Simulation summary

CaBaTi2O6 (space group Amm2); DFT (PBEsol); volume: 12.4 Å³ per atom
Li1 Sn1 (space group P2/m, no. 10); OFR2; density of states within about 0.4 eV of the Fermi level: 0.285 states/eV per atom
Cd1 Hg1 S4 Zn2 (space group P-42m, no. 111); DFT (PBEsol) (remark: doubtful); static permittivity: 11.8
Ni1 Sn1 Zr4 (space group I422, no. 97), in the Zr4NiGe lattice; HSEsol; calculated band gap: 0.00 eV
B33 NiTi, ε_biax = -1.5% in the (001) plane; DFT (LDA); lowest optical phonon at the zone centre (negative if imaginary): 158.7 cm⁻¹
Cd5 Mg1 (space group P-62m, no. 189); r2SCAN+D3(BJ); volume: 20.7 Å³ per atom
Ge3Sn2C3 (space group Fmm2); MACE-MPA-0 (machine-learned potential); energy of formation: 0.60 eV per atom
Hg1 O6 Ru1 Sr2 (space group C2/m, no. 12), in the Sr2RuZnO6 lattice; hybrid DFT (HSE06); net moment: 0.20 μB per atom
As4 Ga1 In4 Sb1 (space group R3m, no. 160); SevenNet-l3i5 (machine-learned potential); bulk modulus: 46 GPa
Pd1 Se2 (space group Pa-3, no. 205); DFT (r2SCAN); volume: 20.2 Å³ per atom [observed: Pd1 Se2 (Pbca): volume = 21.20 Å³/atom (diffraction)]
BaAgAu2Zn (space group I-4m2); r2SCAN+SOC; energy of formation: -0.46 eV per atom
VWSi2C4 (space group P3m1), on the lattice of NbWSi2C4; DFT (PBEsol); density of states within about 0.2 eV of the Fermi level: 0.333 states/eV per atom
Be3 Hg1 S2 Se2 (space group Cmm2, no. 35); DFT (PBEsol); bulk modulus: 78 GPa
La2CoNiO6 (space group R-3); mBEEF; net moment: 0.30 μB per atom
Mg3 Pb1 Se1 Te3 (space group P3m1, no. 156), in the HgMg3SeTe3 lattice; DFT (PBEsol) (remark: without LO-TO splitting); top optical phonon: 309 cm⁻¹
La1 O5 Pd2 Y1 (space group Pm, no. 6); DFT (PBEsol); transverse speed of sound in a polycrystal: 2.654 km/s; elastic Debye temperature: 377.8 K
H4 K1 Rb3 (space group Pm-3m, no. 221); DD-r2SCANH; calculated band gap: 5.31 eV
Mo1 Pt1 Ti4 (space group P4/mmm, no. 123); DFT (r2SCAN); volume: 16.0 Å³ per atom
PtAl6 (space group C2/m); EAM (force field) (remark: without LO-TO splitting); top optical phonon: 314 cm⁻¹
Cs2 Sn1 Te4 Zn2 (space group C2/m, no. 12), in the Cs2Cd2SnTe4 lattice; DFT (PBEsol) (remark: doubtful); static permittivity: 25.3
Ni1 Pr1 Si2 (space group Amm2, no. 38); DFT (PBEsol); density: 5.492 g/cm³; mean distance to the nearest neighbour: 2.389 Å; lattice constant a: 4.114 Å; lattice constant b: 5.824 Å; lattice constant c: 6.456 Å; mean distance from the Si site to its first shell of neighbours: 2.181 Å
Br1 Ca2 P1 (space group R-3m, no. 166); DFT (PBEsol); density: 3.025 g/cm³; mean distance to the nearest neighbour: 2.892 Å; lattice constant a: 4.179 Å; lattice constant c: 20.80 Å; mean distance from the Br site to its 6 nearest neighbours: 3.160 Å
S3 Se1 Sn1 V1 (space group P3m1, no. 156); LAK; largest spin moment on one atom: 1.333 μB
PdNi2Al (space group P4/mmm); DFT (LDA); density of states within about 0.2 eV of the Fermi level: 1.101 states/eV per atom; mean Fermi velocity: 2.336 10⁵ m/s; spin polarisation near the Fermi level: -14.24 %; largest spin moment on one atom: 0.147 μB
Au1 Ge1 La1 Zn2 (space group Fmm2, no. 42); DFT (PBEsol); lattice constant a: 5.975 Å; lattice constant b: 5.980 Å; lattice constant c: 10.98 Å; density: 9.130 g/cm³; mean distance to the nearest neighbour: 2.679 Å; mean distance from Au to its 5 nearest neighbours: 2.565 Å
Cd3IrAu2 (space group P4/mmm); MACE-MPA-0 (machine-learned potential) (remark: doubtful: it relaxed to a cell whose proportions differ from the given one's by over 8%); shear modulus (Hill average): 26.98 GPa; Young's modulus (Hill average): 74.57 GPa; elastic constant C11: 136.9 GPa; elastic constant C12: 78.17 GPa; elastic constant C13: 98.94 GPa; elastic constant C33: 119.5 GPa
Ir1 Ni5 (space group Cmmm, no. 65), ε_biax = -2.25% in the (010) plane; PBEsol+DMFT; largest lasting moment of a d shell in the paramagnet: 0.217 μB; largest instantaneous moment of a d shell: 1.057 μB; mass enhancement of the quasiparticles: 1.669
HfTaNbAu (space group F-43m); hybrid DFT (HSE06); lowest optical phonon at the zone centre (negative if imaginary): 120.4 cm⁻¹
C1 Ga1 Mg3 (space group Pm-3m, no. 221); DFT (PBEsol); Drude plasma energy (mean over directions): 5.833 eV; resistivity times mean free path, ρλ (mean over directions): 12.00 10⁻¹⁶ Ω m²; Poisson's ratio (Hill average): 0.233; longitudinal speed of sound in a polycrystal: 6.371 km/s; transverse speed of sound in a polycrystal: 3.760 km/s; elastic Debye temperature: 485.1 K
Ba1 Ga2 Ir1 Rh1 (space group I-4m2, no. 119); DFT (PBEsol); elastic constant C33: 86.61 GPa; elastic constant C44: 40.74 GPa; Drude plasma energy (mean over directions): 2.638 eV; Drude plasma energy (in the basal plane): 2.650 eV; resistivity times mean free path, ρλ (mean over directions): 33.25 10⁻¹⁶ Ω m²; resistivity times mean free path, ρλ (in the basal plane): 35.15 10⁻¹⁶ Ω m²
C1 Ge4 Si5 (space group R3m, no. 160); GFN1-xTB (tight binding); density of states within about 0.2 eV of the Fermi level: 0.059 states/eV per atom
double perovskite Sr2AlTaO6 (space group Fm-3m, no. 225); HSE06+BSE; binding energy of the lowest direct exciton: 0.732 eV; refractive index at 589 nm with excitons: 2.119